First-principles data

Formula, Space group, expt., Method, Remark, Result
AuGaO2, R-3m, -, HSE06, -, computed direct band gap 2.95 eV; computed energy gap including spin-orbit interaction 0.98 eV; density 10.30 g/cc; formation energy ΔEcp relative to the most competing phases 31 meV per atom
goethite (iron oxyhydroxide), Pnma, -, HSE06, -, computed direct band gap 3.34 eV
DyAlO3 (dysprosium aluminate), P63/mmc, -, HSE06, 4f levels left out, computed direct band gap 5.63 eV
Tb2CoGeO6, P21/c, -, HSE06, 4f levels left out, computed direct band gap 4.33 eV; computed energy gap including spin-orbit interaction 4.29 eV
zincblende GeSi, F-43m, "Si0.5Ge0.5 (alloy, amorphous): optical gap 1.43 eV (film, hydrogenated a-Si,Ge:H, about 50 at.% Ge, magnetron sputtered, Tauc plot)", HSEsol, -, computed direct band gap 2.66 eV; computed energy gap including spin-orbit interaction 0.94 eV; density 3.99 g/cc; formation energy ΔEcp relative to the most competing phases 13 meV per atom
Hf3ZrO8, Pnnn, -, HSE06, -, computed direct band gap 6.17 eV; computed energy gap including spin-orbit interaction 6.13 eV
AgHg3Ti3NbO12, R-3, -, HSE06, -, computed direct band gap 3.35 eV
La2Ti4O11, R3c, -, HSE06, -, computed direct band gap 4.39 eV; computed energy gap including spin-orbit interaction 4.31 eV
CsAg3S2, P-3m1, -, HSE06, -, computed direct band gap 3.26 eV
2H-VTe2, P63/mmc, -, HSE06, -, computed direct band gap 1.09 eV
NaLa2Ga3GeAs4O2, P21/m, -, HSE06, -, computed direct band gap 0.75 eV; density 5.32 g/cc; formation energy ΔEcp relative to the most competing phases 4 meV per atom
chalcopyrite magnesium silicon phosphide, -, "band gap 2.34 eV (chalcopyrite, UV-vis-NIR transmittance), density 2.296 g/cm³ (chalcopyrite, X-ray)", HSE06, -, computed direct band gap 1.99 eV; density 2.28 g/cc; formation energy ΔEcp relative to the most competing phases -68 meV per atom